Simulation summary

In the lab, unstrained Ca2ZnN2 (I4/mmm) shows a = 3.583, c = 12.658 Å. Ca2ZnN2 (space group I4/mmm) (+1.6% biaxial strain in the (001) plane) was studied in PBEsol, where its lattice constant a equals 3.607 Å, its lattice constant c equals 12.39 Å, its density equals 3.576 g/cm³, its mean distance to the nearest neighbour equals 2.034 Å, its shortest distance from Ca to its first shell of neighbours equals 2.352 Å and its longest distance from Ca to its first shell of neighbours equals 2.558 Å.
Mg$_4$Ni$_3$ (space group C2/m, no. 12) was studied in PBEsol, where its lattice constant a equals 9.852 Å, its lattice constant b equals 4.209 Å, its lattice constant c equals 5.884 Å, its density equals 4.091 g/cm³, its mean distance to the nearest neighbour equals 2.460 Å and its β of the conventional cell equals 114.6 °.
Experimentally, WP2 (alpha, monoclinic OsGe2-type, C2/m) has a = 8.49, b = 3.162, c = 7.456 Å (single crystal, single-crystal X-ray diffraction, on the paper's own axes). Experimentally, unstrained WP2 (α, C2/m) has a density of 9.3 g/cm³. Within PBE, monoclinic WP$_2$ ((001)-plane biaxial strain: -1.5%) is found to have a lattice constant a of 8.398 Å, a lattice constant b of 3.142 Å, a lattice constant c of 7.550 Å, a density of 9.349 g/cm³, a mean distance to the nearest neighbour of 2.381 Å and a shortest distance from P to its first shell of neighbours of 2.178 Å.
Within PBEsol, Hg$_8$S$_5$Se$_3$ (space group P3m1, no. 156) (+0.8% strain applied along the [0001] axis) is found to have a lattice constant a of 4.218 Å, a lattice constant c of 27.91 Å, a density of 7.730 g/cm³, a mean distance to the nearest neighbour of 2.571 Å, a shortest distance from Hg to its first shell of neighbours of 2.540 Å and a longest distance from Hg to its first shell of neighbours of 2.666 Å.
Within PBE+D3(BJ), TiMoSe$_4$ (space group P-6m2, no. 187) (+1% strain applied along the [0001] axis) is found to have a lattice constant a of 3.352 Å, a lattice constant c of 12.59 Å, a density of 6.227 g/cm³, a mean distance to the nearest neighbour of 2.540 Å, a shortest distance from Ti to its first shell of neighbours of 2.539 Å and a longest distance from Ti to its first shell of neighbours of 2.539 Å.
In experiments on ZrFe4Al8 (I4/mmm), a = 8.631, c = 5.015 Å. Within PBEsol, ZrFe$_4$Al$_8$ (space group I4/mmm, no. 139) (spin-polarized, FM) is found to have a lattice constant a of 8.511 Å, a lattice constant c of 4.934 Å, a density of 4.929 g/cm³ and a mean distance to the nearest neighbour of 2.532 Å.
AuGa$_3$ (space group Amm2, no. 38) was studied in PBEsol, where its lattice constant a equals 5.983 Å, its lattice constant b equals 2.865 Å, its lattice constant c equals 8.214 Å, its density equals 9.579 g/cm³, its mean distance to the nearest neighbour equals 2.675 Å and its shortest distance from Ga to its first shell of neighbours equals 2.668 Å.
Within r²SCAN, YSc2InN4 (space group I-4m2) (-0.75% biaxial strain in the (001) plane) is found to have a lattice constant a of 4.621 Å, a lattice constant c of 9.325 Å, a density of 5.833 g/cm³, a mean distance to the nearest neighbour of 2.255 Å, a shortest distance from Y to its first shell of neighbours of 2.313 Å and a longest distance from Y to its first shell of neighbours of 2.414 Å.
V$_2$CN (space group P4/mmm, no. 123) ((110)-plane biaxial strain: -2.4%) was studied in PBE, where its lattice constant a equals 2.907 Å, its lattice constant c equals 4.040 Å, its density equals 6.224 g/cm³, its mean distance to the nearest neighbour equals 2.019 Å, its shortest distance from N to its first shell of neighbours equals 2.019 Å and its longest distance from N to its first shell of neighbours equals 2.092 Å.
Experiment gives unstrained Ba2YNbO6 (Fm-3m) a = 8.434 Å (295 K, powder XRD). Experiment gives unstrained Ba2YNbO6 (Fm-3m) a density of 6.11 g/cm³. Ba2YNbO6 (space group Fm-3m) (+1% biaxial strain in the (111) plane) was studied in PBE, where its lattice constant a equals 8.542 Å, its density equals 5.889 g/cm³, its mean distance to the nearest neighbour equals 2.231 Å, its shortest distance from Nb to its first shell of neighbours equals 2.014 Å, its longest distance from Nb to its first shell of neighbours equals 2.014 Å and its strain normal to the (111) plane equals -0.806 %.
TiMoNi2Si4 (space group P2/m) was studied in PBE, where its lattice constant a equals 4.532 Å, its lattice constant b equals 3.405 Å, its lattice constant c equals 6.940 Å, its density equals 5.791 g/cm³, its mean distance to the nearest neighbour equals 2.415 Å and its β of the conventional cell equals 90.33 °.
Within LDA, TiNbVN3 (space group Imm2) (+3% biaxial strain in the (100) plane) is found to have a lattice constant a of 2.896 Å, a lattice constant b of 4.338 Å, a lattice constant c of 9.225 Å, a density of 6.698 g/cm³, a mean distance to the nearest neighbour of 2.078 Å and a shortest distance from Ti to its first shell of neighbours of 2.039 Å.
Within PBE, Lu$_2$TaNbO$_8$ (space group P2, no. 3) ((010)-plane biaxial strain: -2.4%) is found to have a lattice constant a of 4.967 Å, a lattice constant b of 5.716 Å, a lattice constant c of 5.139 Å, a density of 8.600 g/cm³, a mean distance to the nearest neighbour of 1.960 Å and a shortest distance from Nb to its first shell of neighbours of 1.862 Å.
Within PBEsol, Ge$_{15}$Si (space group Pm, no. 6) (under 2 GPa) is found to have a lattice constant a of 6.857 Å, a lattice constant b of 3.971 Å, a lattice constant c of 13.01 Å, a density of 5.240 g/cm³, a mean distance to the nearest neighbour of 2.424 Å and a shortest distance from Si to its first shell of neighbours of 2.395 Å.
Within r²SCAN, AgCuAl (space group P3m1) (at 9 GPa) is found to have a lattice constant a of 2.751 Å, a lattice constant c of 6.327 Å, a density of 7.944 g/cm³, a mean distance to the nearest neighbour of 2.560 Å, a shortest distance from Ag to its first shell of neighbours of 2.686 Å and a longest distance from Ag to its first shell of neighbours of 2.751 Å.
Within PBEsol, ZrNiSi$_2$ (space group Pmn2$_1$, no. 31) ((100)-plane biaxial strain: -1.5%) is found to have a lattice constant a of 3.898 Å, a lattice constant b of 5.560 Å, a lattice constant c of 5.100 Å, a density of 6.193 g/cm³, a mean distance to the nearest neighbour of 2.442 Å and a shortest distance from Zr to its first shell of neighbours of 2.654 Å.
Within PBEsol, HfZrGeSiO$_8$ (space group I-4, no. 82) (-0.8% strain applied along the [001] axis) is found to have a lattice constant a of 4.797 Å, a lattice constant c of 10.36 Å, a density of 6.942 g/cm³, a mean distance to the nearest neighbour of 1.786 Å, a shortest distance from Zr to its first shell of neighbours of 2.108 Å and a longest distance from Zr to its first shell of neighbours of 2.281 Å.
Within PBE, Hg2PbP2 (space group P-4m2) (at 3 GPa) is found to have a lattice constant a of 3.835 Å, a lattice constant c of 7.804 Å, a density of 9.699 g/cm³, a mean distance to the nearest neighbour of 2.790 Å, a shortest distance from Hg to its first shell of neighbours of 2.738 Å and a longest distance from Hg to its first shell of neighbours of 2.813 Å.
When unstrained Na2MgSn (P63/mmc) is measured, a = 5.049, c = 10.095 Å (single crystal, single-crystal X-ray diffraction). Within PBEsol, Na$_2$MgSn (space group P6$_3$/mmc, no. 194) ((0001)-plane biaxial strain: -3%) is found to have a lattice constant a of 4.869 Å, a lattice constant c of 10.06 Å, a density of 3.037 g/cm³, a mean distance to the nearest neighbour of 3.023 Å, a shortest distance from Sn to its first shell of neighbours of 2.811 Å and a longest distance from Sn to its first shell of neighbours of 2.811 Å.
Within r2SCAN+D3(BJ), Janus SnSSe (space group P3m1, no. 156) (P3m1 configuration, 50% heteroatomic pairs) is found to have a lattice constant a of 3.743 Å, a lattice constant c of 30.42 Å, a density of 5.169 g/cm³ and a mean distance to the nearest neighbour of 2.628 Å.
When unstrained GaAsO4 (P3121) is measured, a = 4.997, c = 11.386 Å (experimental value quoted from Cambon et al.). When unstrained GaAsO4 (hexagonal, P3121) is measured, the density is 4.2 g/cm³ (calculated from X-ray cell). alpha-GaAsO$_4$ (space group P3$_1$21, no. 152) ((0001)-plane biaxial strain: -2%) was studied in PBE, where its lattice constant a equals 5.012 Å, its lattice constant c equals 11.78 Å, its density equals 4.056 g/cm³, its mean distance to the nearest neighbour equals 1.740 Å, its shortest distance from O to its first shell of neighbours equals 1.715 Å and its longest distance from O to its first shell of neighbours equals 1.862 Å.
Within PBEsol, MoO2 (space group Fm-3m) is found to have a lattice constant a of 4.900 Å and a mean distance from the Mo site to its 8 nearest neighbours of 2.122 Å.
Mg$_4$S$_3$Te (space group Pm, no. 6) (+1.5% strain applied along the [010] axis) was studied in r²SCAN, where its lattice constant a equals 9.666 Å, its lattice constant b equals 4.236 Å, its lattice constant c equals 9.844 Å, its density equals 2.650 g/cm³, its mean distance to the nearest neighbour equals 2.496 Å and its shortest distance from S to its first shell of neighbours equals 2.439 Å.
Measurements on unstrained ScAl2 (Cu2Mg type, Fd-3m) find a = 7.58 Å. Measurements on unstrained ScAl2 (Fd-3m) find a density of 3.017 g/cm³ (X-ray density). Within PBEsol, MgCu2-type ScAl$_2$ (-0.75% strain applied along the [111] axis) is found to have a lattice constant a of 7.516 Å, a density of 3.096 g/cm³, a mean distance to the nearest neighbour of 2.800 Å, a shortest distance from Sc to its first shell of neighbours of 3.102 Å, a longest distance from Sc to its first shell of neighbours of 3.260 Å and a mean transverse strain of 0.155 %.
MgInAlO$_4$ (space group R3m, no. 160) (-1.2% strain applied along the [0001] axis) was studied in PBEsol, where its lattice constant a equals 3.297 Å, its lattice constant c equals 24.87 Å, its density equals 4.896 g/cm³, its mean distance to the nearest neighbour equals 1.937 Å, its shortest distance from O to its first shell of neighbours equals 1.843 Å and its longest distance from O to its first shell of neighbours equals 2.175 Å.
Within PBE+D3(BJ), Mo$_2$Se$_3$Te (space group P3m1, no. 156) ((0001)-plane biaxial strain: -3%) is found to have a lattice constant a of 3.231 Å, a lattice constant c of 13.13 Å, a density of 7.780 g/cm³, a mean distance to the nearest neighbour of 2.545 Å, a shortest distance from Mo to its first shell of neighbours of 2.509 Å and a longest distance from Mo to its first shell of neighbours of 2.694 Å.
Mo$_2$AlN$_3$ (space group P-3m1, no. 164) (under 1.5 GPa) was studied in PBEsol, where its lattice constant a equals 2.817 Å, its lattice constant c equals 8.040 Å, its density equals 7.841 g/cm³, its mean distance to the nearest neighbour equals 2.079 Å and its mean distance from the Al site to its 6 nearest neighbours equals 1.987 Å.
AuCuSn8 (space group C222) (+0.5% biaxial strain in the (001) plane) was studied in PBE, where its lattice constant a equals 6.680 Å, its lattice constant b equals 11.76 Å, its lattice constant c equals 6.501 Å, its density equals 7.868 g/cm³, its mean distance to the nearest neighbour equals 2.824 Å and its shortest distance from Au to its first shell of neighbours equals 2.908 Å.
Within r²SCAN, ScBa2BiO6 (space group P4/mmm) (P4/mmm order with 33% unlike pairs) is found to have a lattice constant a of 4.218 Å, a lattice constant c of 8.401 Å, a density of 6.938 g/cm³ and a mean distance to the nearest neighbour of 2.237 Å.
Within PBEsol, BC$_2$As (space group Pmm2, no. 25) ((100)-plane biaxial strain: -1%) is found to have a lattice constant a of 2.939 Å, a lattice constant b of 2.909 Å, a lattice constant c of 4.219 Å, a density of 5.052 g/cm³, a mean distance to the nearest neighbour of 1.738 Å and a shortest distance from B to its first shell of neighbours of 1.668 Å.
Ta$_2$NbVO$_{10}$ (space group Pm, no. 6) was studied in PBE, where its lattice constant a equals 3.957 Å, its lattice constant b equals 3.805 Å, its lattice constant c equals 12.79 Å, its density equals 5.741 g/cm³, its mean distance to the nearest neighbour equals 1.844 Å and its β of the conventional cell equals 90.04 °.
Within r²SCAN, CdSnO2 (space group P4/nmm) (at 1.5 GPa) is found to have a lattice constant a of 4.090 Å, a lattice constant c of 9.268 Å, a density of 5.638 g/cm³, a mean distance to the nearest neighbour of 2.231 Å, a shortest distance from Sn to its first shell of neighbours of 2.285 Å and a longest distance from Sn to its first shell of neighbours of 2.285 Å.